Simulation summary

high cristobalite (SiO$_2$) was studied in DFT (LDA) (remark: without LO-TO splitting), where its highest zone-center phonon equals 1183 cm⁻¹. In experiments on SiO2 (rutile (stishovite), P42/mnm), the highest zone-centre phonon is 967 cm⁻¹ (Raman scattering). AlB2-type TaB$_2$ (under biaxial strain of +1.5% in the (0001) plane) was studied in PET-OMat-S (machine-learned potential) (remark: without LO-TO splitting), where its highest zone-center phonon equals 722 cm⁻¹. Within DFT-PBEsol, IrCuAl intermetallic (space group F-43m) (remark: without LO-TO splitting) is found to have a highest zone-center phonon of 281 cm⁻¹. TiSiC$_2$ (space group P3m1) (under biaxial strain of +2% in the (0001) plane) was studied in DFT (LDA) (remark: without LO-TO splitting), where its highest zone-center phonon equals 728 cm⁻¹. MgCoF$_4$ (magnesium cobalt fluoride) (space group Cmmm) was studied in PET-OMat-S (machine-learned potential) (remark: without LO-TO splitting), where its highest zone-center phonon equals 487 cm⁻¹. Ba$_3$GeTe$_4$ (space group Pm-3m) was studied in MACE-MPA-0 (machine-learned potential) (remark: without LO-TO splitting), where its highest zone-center phonon equals 108 cm⁻¹. Within DFT-r2SCAN, cubic perovskite LaAlO$_3$ (+2% (111) biaxial strain, out-of-plane dimension fixed) (remark: without LO-TO splitting) is found to have a highest zone-center phonon of 620 cm⁻¹. Within SevenNet-l3i5 (machine-learned potential), LuCo4P2 (space group P42/mnm) (remark: without LO-TO splitting) is found to have a highest zone-center phonon of 364 cm⁻¹. fluorite MgF$_2$ (-1% uniaxial deformation along [110]) was studied in PET-OMAD-S (machine-learned potential) (remark: without LO-TO splitting), where its highest zone-center phonon equals 395 cm⁻¹. In the lab, unstrained MgF2 (P42/mnm) shows a highest zone-centre phonon of 515 cm⁻¹ (polarized Raman scattering at room temperature). Within PBE+D3(BJ), CdCl2-type NiCl$_2$ (under biaxial strain of -3% in the (0001) plane) (remark: without LO-TO splitting) is found to have a highest zone-center phonon of 267 cm⁻¹. CsCl-type LiPb was studied in DFT-PBEsol (remark: without LO-TO splitting), where its highest zone-center phonon equals 258 cm⁻¹. Si$_3$C$_5$ (space group P-43m) was studied in Tersoff (force field) (remark: without LO-TO splitting), where its highest zone-center phonon equals 2154 cm⁻¹. ordered Si$_{0.5}$Ge$_{0.5}$ (space group R-3m) (under biaxial strain of -0.5% in the (11-20) plane) was studied in Tersoff (force field) (remark: without LO-TO splitting), where its highest zone-center phonon equals 509 cm⁻¹. In the lab, Si0.5Ge0.5 (diamond-type random alloy, Fd-3m) shows a highest zone-centre phonon of 490 cm⁻¹ (film, 300 K, Raman scattering). wurtzite InSb (space group P63mc) (+1% biaxial strain in the (11-20) plane) was studied in PET-OMat-S (machine-learned potential) (remark: without LO-TO splitting), where its highest zone-center phonon equals 161 cm⁻¹. Experimentally, unstrained InSb (zinc blende, F-43m) has a highest zone-centre phonon of 180 cm⁻¹ (Raman spectroscopy). Within DFT-PBEsol, Ag$_2$WO$_4$ (silver tungsten oxide) (space group Fd-3m) (at the lattice parameters of Na$_2$WO$_4$) (remark: without LO-TO splitting) is found to have a highest zone-center phonon of 889 cm⁻¹. Experimentally, unstrained Ag2WO4 (Fd-3m) has a highest zone-centre phonon of 912 cm⁻¹ (powder, micro-Raman). Within DFT-r2SCAN, InAuSb2 (space group P-4m2) (remark: without LO-TO splitting) is found to have a highest zone-center phonon of 163 cm⁻¹. Within DFT (LDA), InCuSc$_2$O$_4$ (indium copper scandium oxide) (space group P-6m2) (remark: without LO-TO splitting) is found to have a highest zone-center phonon of 740 cm⁻¹. Within SevenNet-l3i5 (machine-learned potential), Pb$_2$Sc$_2$Te$_5$ (lead scandium telluride) (space group Cm) (remark: without LO-TO splitting) is found to have a highest zone-center phonon of 193 cm⁻¹. Within DFT-PBEsol, ScInN2 (space group R-3m) (remark: without LO-TO splitting) is found to have a highest zone-center phonon of 580 cm⁻¹. Within MACE-MPA-0 (machine-learned potential), Cd$_6$RuPtC$_2$ (cadmium ruthenium platinum carbide) (space group P4/mmm) (remark: without LO-TO splitting) is found to have a highest zone-center phonon of 500 cm⁻¹. Within MACE-MPA-0 (machine-learned potential), WC-type NbN (remark: without LO-TO splitting) is found to have a highest zone-center phonon of 547 cm⁻¹. Within vdW-DF-C09, ordered Cd$_{0.5}$Hg$_{0.5}$S$_{0.5}$Te$_{0.5}$ (space group P3m1) (-1.5% (0001) biaxial strain, out-of-plane dimension fixed) (remark: without LO-TO splitting) is found to have a highest zone-center phonon of 274 cm⁻¹. CuAu-ordered Ga2AsSb (space group P-4m2) was studied in MACE-MPA-0 (machine-learned potential) (remark: without LO-TO splitting), where its highest zone-center phonon equals 226 cm⁻¹. Within SevenNet-l3i5 (machine-learned potential), Cr$_3$Mn$_3$Ir$_2$ intermetallic (space group P-6m2) (remark: without LO-TO splitting) is found to have a highest zone-center phonon of 262 cm⁻¹. rock-salt LaP (space group Fm-3m) was studied in PET-OMAD-S (machine-learned potential) (remark: without LO-TO splitting), where its highest zone-center phonon equals 146 cm⁻¹. Within DFT-r2SCAN, PbSrGe$_2$O$_6$ (space group P4/mmm) (remark: without LO-TO splitting) is found to have a highest zone-center phonon of 693 cm⁻¹. CdSnO$_3$ (cadmium tin oxide) (space group C2/m) was studied in SevenNet-l3i5 (machine-learned potential) (remark: without LO-TO splitting), where its highest zone-center phonon equals 618 cm⁻¹. Within DFT-r2SCAN, K$_3$TaO$_8$ (potassium tantalum oxide) (space group I-42m) (remark: without LO-TO splitting) is found to have a highest zone-center phonon of 902 cm⁻¹. Experimentally, it has a highest zone-centre phonon of 833 cm⁻¹ (powder, room-temperature Raman). Within MACE-MPA-0 (machine-learned potential), ordered Ta$_{0.6}$Nb$_{0.4}$C (space group C2/m) (remark: without LO-TO splitting) is found to have a highest zone-center phonon of 653 cm⁻¹. Within DFT-r2SCAN, beta-PtAl (remark: without LO-TO splitting) is found to have a highest zone-center phonon of 225 cm⁻¹. Within GFN1-xTB (tight binding), W2MoSnS8 (space group P-6m2) (remark: doubtful: it relaxed to a cell whose proportions differ from the given one's by over 8%; without LO-TO splitting) is found to have a highest zone-center phonon of 431 cm⁻¹. MoSeTe (space group P-6m2) was studied in r2SCAN+D3(BJ) (remark: without LO-TO splitting), where its highest zone-center phonon equals 342 cm⁻¹.